Computed values

We ran r2SCAN+rVV10 on B5P6Sb [Amm2, no. 38] (in the AlB5P6 lattice) and found that its electronic DOS in a window of about ±0.4 eV centered on the Fermi energy is 0.257 states/eV per atom.
When O2Ru [Pa-3, no. 205] is calculated with revPBE, the electronic DOS in a window of about ±0.4 eV centered on the Fermi energy is 0.495 states/eV per atom.
We ran DFT-PBE on AsNb2P [Cm, no. 8] (uniaxial [100] strain of +1.6%, laterally clamped) and found that its electronic DOS in a window of about ±0.4 eV centered on the Fermi energy is 0.303 states/eV per atom, its E_strained − E_unstrained is 2.905 meV per atom and its σ (uniaxial, tension positive) is 3.789 GPa.
We ran DFT (r2SCAN) on FeW [Cmmm, no. 65] (-3.6% equibiaxial strain in (001)) and found that its electronic DOS in a window of about ±0.4 eV centered on the Fermi energy is 0.639 states/eV per atom and its largest single-site spin moment (m_max) is 2.377 μB.
When As2CdPb [Aem2, no. 39] is calculated with DFT (LDA), the electronic DOS in a window of about ±0.4 eV centered on the Fermi energy is 0.189 states/eV per atom.
When Ge2Si8Ta2W3 [Fmm2, no. 42] (+1% equibiaxial strain in (001)) is calculated with DFT-PBEsol, the electronic DOS in a window of about ±0.4 eV centered on the Fermi energy is 0.256 states/eV per atom, the E_strained − E_unstrained is 3.935 meV per atom and the mean in-plane stress σ∥ (positive = tensile) is 4.413 GPa.
When HfTi3Si4 [Pm] (Pm order with 30% unlike pairs) is calculated with WC, the electronic DOS in a window of about ±0.4 eV centered on the Fermi energy is 0.375 states/eV per atom.
When CoNi4Si10 [I4/m, no. 87] (at a pressure of 5 GPa) is calculated with DFT (r2SCAN), the electronic DOS in a window of about ±0.4 eV centered on the Fermi energy is 0.178 states/eV per atom.
We ran optB86b-vdW on brunogeierite (Fe2GeO4) (+1.5% equibiaxial strain in (111)) and found that its electronic DOS in a window of about ±0.4 eV centered on the Fermi energy is 0.470 states/eV per atom, its degree of spin polarisation around EF is -98.97 % and its largest single-site spin moment (m_max) is 3.571 μB. Experimentally, Fe2GeO4 (Fd-3m) has an ordered moment of 3 μB (for Fe, give or take 0.1, in a non-coplanar order with six propagation vectors, by neutron diffraction, on a single crystal).
When CHf3N5Nb3 [P4mm, no. 99] is calculated with DFT (r2SCAN), the electronic DOS in a window of about ±0.4 eV centered on the Fermi energy is 0.328 states/eV per atom.
When Al10MoW [P312, no. 149] is calculated with DFT-PBE, the electronic DOS in a window of about ±0.4 eV centered on the Fermi energy is 0.194 states/eV per atom.
When TaMn6Al3As3 [P-6m2] is calculated with DFT-PBEsol, the electronic DOS in a window of about ±0.4 eV centered on the Fermi energy is 0.677 states/eV per atom, the degree of spin polarisation around EF is 6.52 % and the largest single-site spin moment (m_max) is 1.950 μB.
We ran DFT-PBEsol on CGe7Si8 [Amm2, no. 38] and found that its electronic DOS in a window of about ±0.4 eV centered on the Fermi energy is 0.080 states/eV per atom.
When Ag6Al8CuPt [Pmmm, no. 47] (in the PtNi6CuAl8 lattice) is calculated with DFT (LDA), the electronic DOS in a window of about ±0.4 eV centered on the Fermi energy is 0.173 states/eV per atom.
We ran RPBE on MgO4Ti2 [Fd-3m, no. 227] and found that its electronic DOS in a window of about ±0.4 eV centered on the Fermi energy is 0.595 states/eV per atom.
When Ag3As [P6_3cm, no. 185] (+1.5% equibiaxial strain in (0001)) is calculated with DFT-PBEsol, the electronic DOS in a window of about ±0.4 eV centered on the Fermi energy is 0.235 states/eV per atom, the E_strained − E_unstrained is 3.088 meV per atom and the mean in-plane stress σ∥ (positive = tensile) is 1.867 GPa.